Simulation summary

Compound  Space group  Case  expt.  Functional  Remark  Result
orthorhombic Lu2Ru2GeSi  Pmn21  -  -  PET-OMAD-S (machine-learned potential)  -  G_Hill 59.22 GPa; Young's modulus E in the Hill approximation 154.9 GPa
tetragonal lanthanum copper oxysulfide  P4/nmm  ε_biax = +1% in the (001) plane  unstrained LaCuOS (tetragonal layered LaCuOS-type, P4/nmm): band gap 3.14 eV (powder, optical absorption edge)  HSE06 hybrid DFT  -  calculated band gap Eg 2.88 eV
RhAl  Pm-3m  on the lattice of NiAl  -  DFT (PBE)  -  mean distance to the closest neighbouring atom 2.506 angstrom; average distance from the Rh site to its 8 nearest neighbors 2.506 angstrom
trigonal Sn4C9Si3  P3m1  ε_biax = +2.4% in the (0001) plane  -  rVV10  -  ε⊥ (normal to the (0001) plane) -0.348 %
WMoSeS2Te  -  atomically thin sheet, uniaxial strain of +1.6% parallel to the shortest primitive vector  -  Stillinger-Weber (force field)  -  energy relative to the unstrained structure 2.283 meV per atom; in-plane uniaxial stress (+ tensile, − compressive) 1.452 N/m
trigonal CdZnSe2  P3m1  -  -  r2SCAN meta-GGA  -  E_form -0.77 eV per atom
monoclinic Hf3SiSe8  C2/m  -  -  PET-MAD-S 1.6 (machine-learned potential)  -  bulk elastic modulus 63 GPa
cubic iron palladium  Pm-3m  -  -  SCAN  not the ground state; doubtful: it includes the strain energy of another functional's geometry  E_form -0.09 eV per atom
In2GeSiO7  Cm  +2.4% biaxial strain in the (001) plane  -  DFT (PBE)  -  me* 0.28 m₀
orthorhombic nickel monosilicide  Pnma  with the lattice vectors of PdSi  -  r2SCAN meta-GGA  -  electronic density of states near the Fermi level (within about 0.2 eV) 0.350 states/eV per atom
ZrPtSe2Te2  -  sheet  -  MACE-MPA-0 (machine-learned potential)  -  E_form -0.68 eV per atom
tetragonal CsAgF3  I4/mcm  (100) plane strained biaxially by -3.6%, remaining dimensions unchanged  -  PET-OMat-S (machine-learned potential)  -  energy relative to the unstrained structure 16.53 meV per atom; mean in-plane stress (negative in compression) -4.314 GPa